{"compound": "ZnTe", "space_group": "P63mc", "method": "MACE-MPA-0+D3(BJ) (machine-learned potential)", "cell volume per atom [A^3/atom]": 29, "measured": "ZnTe (F-43m): volume 28.22 Å³/atom (diffraction)"}
{"compound": "Ge4SSe3", "space_group": "Pm", "method": "rev-vdW-DF2", "remark": "doubtful", "harmonic mean of the directional hole effective masses [mₑ]": 0.477}
{"compound": "AuInCr4S8", "space_group": "F-43m", "system": "spins alternating (001) planes", "method": "r2SCAN meta-GGA", "net magnetization [μ_B/atom]": 0.0}
{"compound": "ilmenite-type MnGeO3", "system": "uniaxial [0001] strain of -1%", "method": "PET-OMat-S (machine-learned potential)", "cell volume per atom [A^3/atom]": 11, "measured": "unstrained MnGeO3 (Pbca): volume 12.07 Å³/atom (diffraction)"}
{"compound": "strontium hafnium lead oxide (Sr2HfPbO6)", "space_group": "P4/mmm", "method": "SevenNet-l3i5 (machine-learned potential)", "elastic stiffness constant C44 [GPa]": 56.04}
{"compound": "scandium aluminum oxide (ScAl3O6)", "space_group": "R3", "system": "-1.5% biaxial strain in (0001), no Poisson relaxation", "method": "DFT-LDA", "remark": "doubtful", "harmonic mean of the directional hole effective masses [mₑ]": 2.574}
{"compound": "Ga3PAs2", "space_group": "Cc", "method": "PET-OMat-S (machine-learned potential)", "energy relative to the ordered Cm structure [meV atom⁻¹]": -2.826}
{"compound": "GeSiCSn", "space_group": "Cm", "system": "+3% biaxial strain in the (001) plane, other dimensions held", "method": "DFT (PBE)", "average nearest-neighbor distance [Å]": 2.157, "shortest Si–X distance (X in the first shell) [Å]": 1.931, "d_max from Si to its first coordination shell [Å]": 2.103}
{"compound": "Zn3S2Te", "space_group": "I-4m2", "method": "DFT (PBE)", "remark": "without LO-TO splitting", "top zone-centre optical mode [1/cm]": 290}
{"compound": "Lu-Ga-Sn compound LuGaSn", "space_group": "Imma", "method": "DFT (PBE)", "crystallographic density D_x [g/cm³]": 8.659, "average nearest-neighbor distance [Å]": 2.904, "lattice constant a [Å]": 5.317, "length of lattice vector b [Å]": 6.553, "c-axis lattice parameter [Å]": 8.001, "⟨d⟩ from the Ga site to its 8 NNs [Å]": 2.905}
{"compound": "magnesium iridium oxide (MgIr2O4)", "space_group": "Fd-3m", "system": "under biaxial strain of +3% in the (001) plane", "method": "mBJ", "remark": "doubtful", "CBM effective mass [mₑ]": 0.79}
{"compound": "iron cobalt palladium boride (FeCo2PdB4)", "space_group": "Pm", "method": "PET-OMat-S (machine-learned potential)", "cell volume per atom [A^3/atom]": 8}
{"compound": "InYAl4N6", "space_group": "P3m1", "method": "HSE06@PBE", "calculated E_g^dir [eV]": 2.694}
{"compound": "indium selenide (InSe)", "system": "atomically thin sheet, under an in-plane biaxial strain of +0.75%", "method": "HSE06@PBE", "calculated band-gap energy [eV]": 2.3}
{"compound": "sinoite (Si2N2O)", "system": "under biaxial strain of -1.6% in the (001) plane", "method": "DFT (PBEsol)", "CBM effective mass [mₑ]": 0.46}
{"compound": "orthorhombic MnNiGe", "space_group": "Pnma", "method": "DFT (PBE)", "density of electronic states g(E) within roughly 0.4 eV on either side of the Fermi level [states/eV per atom]": 0.498, "spin polarisation near the Fermi level [%]": -32.91, "maximum site-projected spin moment [μB]": 2.996}
{"compound": "titanium vanadium silicide (TiV4Si3)", "space_group": "I4/mcm", "system": "under biaxial strain of -1.2% in the (001) plane", "method": "r2SCAN meta-GGA", "remark": "doubtful: the average over energy may be far from the value at the Fermi level itself, and can even change the other way", "density of electronic states g(E) within roughly 0.4 eV on either side of the Fermi level [states/eV per atom]": 0.779}
{"compound": "antifluorite Li2Se", "method": "PET-OMat-S+D3(BJ) (machine-learned potential)", "lowest zone-center optical phonon frequency (negative if imaginary) [1/cm]": 311.9}
{"compound": "titanium selenide (TiSe)", "space_group": "P63/mmc", "method": "revPBE", "cell volume per atom [A^3/atom]": 18, "measured": "volume 17.06 Å³/atom (diffraction)"}
{"compound": "Sn5SiGe6", "space_group": "P31m", "system": "under biaxial strain of -1% in the (0001) plane", "method": "PW91", "strain energy per atom [meV atom⁻¹]": 1.848, "mean in-plane stress (negative in compression) [GPa]": -1.136}
{"compound": "silver manganese arsenide (AgMnAs)", "space_group": "P4/nmm", "method": "DFT (PBE)", "net magnetization [μ_B/atom]": 0.0}
{"compound": "InB2N3", "system": "atomically thin sheet, in-plane uniaxial ε = +1.5%, ⊥ shortest lattice translation", "method": "PET-OMAD-S (machine-learned potential)", "strain energy per atom [meV atom⁻¹]": 4.243, "2D uniaxial stress σ (positive in tension) [N/m]": 2.566}
{"compound": "cesium rubidium nickel fluoride (CsRbNiF6)", "space_group": "F-43m", "method": "DFT (PBE)", "E_form [eV atom⁻¹]": -2.2}
{"compound": "MgZnAs2O7", "space_group": "C2", "system": "C2 order with 33% unlike pairs", "method": "DFT (PBEsol)", "remark": "doubtful: the cells may differ in a second way, such as a distortion that only some of them made, so their differences needn't come from the stated change", "crystallographic density D_x [g/cm³]": 4.497, "average nearest-neighbor distance [Å]": 1.767}